Calculated properties

Within GGA-PBEsol, Ba2ZrTiO6 [P4/mmm] (+1% uniaxial strain along [001]) is found to have a volume of 14 Å³/atom.
rhombohedral RuNi [R-3m] was studied in PET-OMat-S (machine-learned potential), where its volume equals 12 Å³/atom.
Within MACE-MPA-0 (machine-learned potential), monoclinic BaBiO3 [C2/m] (biaxially strained by -1.2% in the (010) plane) is found to have a volume of 17 Å³/atom. Experimentally, unstrained BaBiO3 (C2/m) has a volume of 16.51 Å³/atom (diffraction).
AgCuO4 [Amm2] was studied in GGA-PBEsol, where its volume equals 10 Å³/atom.
Within rev-vdW-DF2, hexagonal WOSe [P-6m2] (-1.5% uniaxial deformation along [0001]) is found to have a volume of 16 Å³/atom.
Within GGA-PBE, Sc2AlAs3 [P-6m2] is found to have a volume of 20 Å³/atom.
Within GGA-PBEsol, σ-Ni2P2O7 [P21/c] (-2% biaxial strain in the (001) plane) (remark: not the ground state) is found to have a volume of 10 Å³/atom. In experiments on unstrained Ni2P2O7 (P21/c), the volume is 10.42 Å³/atom (diffraction).
Within MACE-MPA-0+D3(BJ) (machine-learned potential), BaSr2Hf3O9 [P4/mmm] is found to have a volume of 14 Å³/atom.
rhombohedral Ti3Nb2N5 [R-3m] (under 6 GPa pressure) was studied in GGA-PBE, where its volume equals 10 Å³/atom.
Within DFT-LDA, 4H-SiC [P63mc] (-0.5% biaxial strain in the (0001) plane) is found to have a volume of 10 Å³/atom. As measured, unstrained SiC (24-layer polytype, R3m) has a volume of 10.37 Å³/atom (diffraction).
Within GGA-PBE, Mg2Zn3S5 [R3m] is found to have a volume of 21 Å³/atom.
Within PET-MAD-S 1.6 (machine-learned potential), HfMo2N3 [C2/m] (+1.6% biaxial strain in the (010) plane) is found to have a volume of 11 Å³/atom.
Within r²SCAN, Li2O [Fm-3m] (+2% biaxial strain in the (111) plane) is found to have a volume of 8 Å³/atom. Experiment gives unstrained Li2O (Fm-3m) a volume of 8.26 Å³/atom (diffraction).
trigonal Mn3Co6Ga2Ge [P-3m1] was studied in MACE-MPA-0 (machine-learned potential), where its volume equals 12 Å³/atom.
RbLaS2 [R-3m] was studied in PET-OMat-S (machine-learned potential), where its volume equals 31 Å³/atom. Experiment gives it a volume of 30.54 Å³/atom (293 K, diffraction).
Within PET-OMat-S (machine-learned potential), rhombohedral VTaC2 [R-3m] is found to have a volume of 10 Å³/atom.
Within GGA-PBE, orthorhombic Ag2InGaTe4 [Ama2] (biaxially strained by -1% in the (001) plane) is found to have a volume of 33 Å³/atom.
rhombohedral AgAlSSe [R3m] was studied in GGA-PBE, where its volume equals 24 Å³/atom.
rhombohedral PbCdTe2 [R3m] was studied in PET-OMat-S (machine-learned potential), where its volume equals 42 Å³/atom.
orthorhombic Pb3ZrHf2O9 [Cmmm] was studied in GGA-PBEsol, where its volume equals 14 Å³/atom.
Within DFT-LDA, MnFe2PdNi8 [Pmmm] is found to have a volume of 11 Å³/atom.
Within PBE+D3(BJ), TaMoS2Se2 [P-6m2] is found to have a volume of 19 Å³/atom.
Within GGA-PBEsol, hexagonal Mg2Lu [P63/mmc] is found to have a volume of 25 Å³/atom.
Within GGA-PBEsol, Mg2Si [Fm-3m] is found to have a volume of 21 Å³/atom. Experimentally, it has a volume of 21.34 Å³/atom (diffraction).